With DFT-HSE06, we obtain for LiSCN in Pnma a heat of formation of -0.37 eV/atom.
With r2SCAN+rVV10, we obtain for CaZn2Te3 in Cc a heat of formation of -0.83 eV/atom.
Calculations on Ti6Ge5 in Ibam with r2SCAN+rVV10 yield a heat of formation of -0.74 eV/atom. As measured, it has a formation enthalpy of -772 kJ/mol, or -0.727 eV per atom (give or take 0.052, by the third law with an estimated entropy, at 298 K, by Knudsen effusion mass spectrometry).
With r2SCAN+D4, we obtain for Cd2Si2As3P in C2 a heat of formation of -0.22 eV/atom.